Computed values

LuMgAu (No. 189) was studied in r²SCAN, where its volume equals 22 Å³ per atom.
scheelite-type YPO4 was studied in r²SCAN, where its density equals 4.70 g/cm³, its energy above competing phases equals 67 meV/atom and its cohesive energy equals 6.38 eV/atom. Experiment gives YPO4 (xenotime, I41/amd) a density of 4.277 g/cm³ (X-ray cell).
Within GGA-PBE, Ta2Os5CuB2 (No. 127) is found to have a net magnetic moment of 0.0 μB per atom.
Within r2SCAN+U, CeCu3Cr4O12 (No. 204) (remark: the magnetic order is undecided) is found to have a largest atomic moment of 2.23 μB, a magnetisation of 0.06 T, a size of the spin polarisation at Fermi level of 81 % and a lead of parallel spins over the best other order of -45 meV per magnetic atom.
Within PBE force theorem, Monte Carlo, FeTcF7 (P-1) (transition: Néel) is found to have a Néel temperature by the force theorem of 460 K.
KRa2IO6 (No. 12) was studied in r²SCAN, where its formation energy equals -1.9 eV per atom.
Within r2SCAN+U fit to orders, Mn2O3F (No. 38) (transition: Néel) is found to have a Curie-Weiss temperature by the fit to orders of -19 K.
YTh2H6 (No. 139) was studied in r2SCAN+rVV10, where its shear modulus equals 37 GPa and its Young's modulus equals 98 GPa.
Within GGA-PBE, Gd3Ni3Bi4 (No. 220) is found to have a density of 10.55 g/cm³, an energy above competing phases of 33 meV/atom, a cohesive energy of 4.12 eV/atom and a states at Fermi level of 0.84 per eV per atom.
CaCdB2O5 (P-1) was studied in r²SCAN, where its net magnetic moment equals 0.0 μB per atom.
Co2O2(OH)2·H2O (No. 1) was studied in r2SCAN+rVV10, where its volume equals 7 Å³ per atom.
KGa(SO4)2 (No. 147) was studied in HSE, where its volume equals 14 Å³ per atom.
Within GGA-PBEsol, Pb2ReO5 (No. 72) is found to have a net magnetic moment of 0.0 μB per atom.
Within RPBE, CaBe2Ge2-type YIr2Si2 (compare: structure) is found to have a volume in RPBE of 17.08 Å³ per atom and a formation energy in RPBE of -1.041 eV per atom. Measurements on it find a volume of 16.12 Å³/atom (293 K, diffraction).
Within HSEsol, CsCl-type CsAu (Pm-3m) is found to have a calculated band gap of 1.1 eV. In experiments on it, the optical gap is 2.6 eV (optical absorption).
RhTeI (No. 156) was studied in r2SCAN+D4, where its formation energy equals -0.4 eV per atom.